Calculated properties

r²SCAN+U+rVV10 run on trigonal RuMnAgBr6 (space group P312) finished: volume per atom = 26.7 Å³ per atom
DFT-r2SCAN run on Zr3O (space group Cmc21) finished: volume per atom = 18.0 Å³ per atom; vs experiment: Zr3O (R-3c): volume 17.83 Å³/atom (diffraction)
DFT-r2SCAN run on cubic Mn7CuO12 (space group Im-3) finished: volume per atom = 9.7 Å³ per atom
r²SCAN+U run on orthorhombic VNaSi2O6 (space group Pbcn) finished: volume per atom = 10.7 Å³ per atom; vs experiment: VNaSi2O6 (C2/c): volume 10.70 Å³/atom (diffraction)
DFT-PBE run on tetragonal UHgSe (space group I4/mmm) finished: volume per atom = 24.3 Å³ per atom
DFT-r2SCAN run on Ca4PtAu2Pb (space group P4/mmm) finished: volume per atom = 24.3 Å³ per atom
r²SCAN+rVV10 run on rhombohedral EuCaS2 (space group R-3m) finished: volume per atom = 23.9 Å³ per atom
r²SCAN+D4 run on rhombohedral P4S6Br6 (space group R3) finished: volume per atom = 32.1 Å³ per atom
DFT-r2SCAN run on gamma-CuI finished: volume per atom = 27.3 Å³ per atom; vs experiment: volume 27.74 Å³/atom (diffraction)
DFT-r2SCAN run on hexagonal YbCu5 (space group P6/mmm) finished: volume per atom = 14.5 Å³ per atom; vs experiment: volume 14.85 Å³/atom (diffraction)
r²SCAN+rVV10 run on K3Si2F11 (space group Cmme) finished: volume per atom = 15.2 Å³ per atom
DFT-HSE06 run on tetragonal HfSrN2 (space group P4/nmm) finished: volume per atom = 16.7 Å³ per atom